- MoBi₂O₆ (No. 41), vanadium at the Bi position: the study of a defect (r2SCAN, along one configuration coordinate) full width at half maximum of the defect emission at 300 K 0.69 eV, Huang-Rhys factor of the defect 21.2
- ordered Sn₀.₈Ge₀.₂Te₀.₈Se₀.₂ (No. 160): HSE06 calculated Eg 0.44 eV
- Al₃CoZr₂(011̄2) surface (No. 166): r²SCAN E_surf 2.06 J/m^2
- MoLi₂O₄(31̄2̄1) surface (No. 148): r²SCAN E_surf 0.42 J/m^2
- PrAg₂KI₆ (No. 5): r2SCAN+rVV10 average volume per atom 39.9 A^3/atom
- CuIr₂ (No. 164): r²SCAN crystal density 18.40 g/cm³, E_compound − E_competing phases 61 meV atom⁻¹, atomization energy per atom 5.97 eV/atom, Fermi-level density of states 0.69 per eV per atom
- Rh₃HfB (No. 221): r²SCAN calculated Eg 0.00 eV
- In₁₆ReTi₄₇ (No. 8): r²SCAN average volume per atom 18.2 A^3/atom
- Rb₄BiScI₁₀O₃₀ (No. 5): r²SCAN average volume per atom 17.0 A^3/atom
- TiP (No. 194): r2SCAN, with faces that a learned potential relaxed and DFT didn't formation energy of a 5 nm nanoparticle from MLIP-relaxed slabs (no DFT relaxation) -1.091 eV/atom
- Zn₂Ag₃Ba (No. 63): r2SCAN+rVV10 heat of formation -0.21 eV/atom
- HfBaF₆ (No. 67): r²SCAN crystal density 6.01 g/cm³, E_compound − E_competing phases 9 meV atom⁻¹, atomization energy per atom 5.89 eV/atom
- GaMgCuTe₃ (No. 8): r2SCAN+rVV10 G 20 GPa, elastic modulus (E) 53 GPa
- Cr3Si-type OsNb₃: PBEsol average volume per atom 16.7 A^3/atom [lab value: volume = 16.79 Å³/atom (diffraction)]
- double perovskite MoCaBa₂O₆: r²SCAN crystal density 5.70 g/cm³, atomization energy per atom 5.83 eV/atom
- Sn₂KSe₄ (No. 8): r2SCAN+rVV10 average volume per atom 32.4 A^3/atom
- Ni₁₆Mn₆Si₇ G-phase: r²SCAN site magnetic moment (max.) 3.91 μB, μ0M 0.00 T, magnitude of the spin polarization at the Fermi level 0.00 %, energy of the lowest non-ferromagnetic order relative to the ferromagnetic state -36 meV per magnetic atom
- β-AgVO3 (Cm): r²SCAN ΔG_OH* 2.72 eV, overpotential for water oxidation to O₂ 1.49 V, ΔG(OH* → O*) 2.17 eV, abs(ΔG_O* − ΔG_OH* − 1.6 eV) 0.57 eV
- La3Pt2 (R-3): r2SCAN+rVV10 calculated Eg 0.00 eV
- Zr (No. 229), NSP calculation: r²SCAN crystal density 6.56 g/cm³, atomization energy per atom 5.57 eV/atom, Fermi-level density of states 1.712 per eV per atom [lab value: Zr (P63/mmc): cohesive energy = 6.25 eV per atom (0 K); Zr (α, hcp, P63/mmc): density = 6.5 g/cm³ (298 K)]
- Ga₃Sr₂Ge (No. 69): r²SCAN bulk modulus K 51 GPa
- Cr₂Hf₂C₃(001) surface (No. 12): r2SCAN+rVV10 E_surf 2.20 J/m^2
- Hf₇PdBaO₁₆(21̄2) surface (No. 1): r²SCAN (remark: may be polar) E_surf 0.95 J/m^2
- SnTl₆Br₈(211) surface (No. 225): r2SCAN+rVV10 E_surf 0.23 J/m^2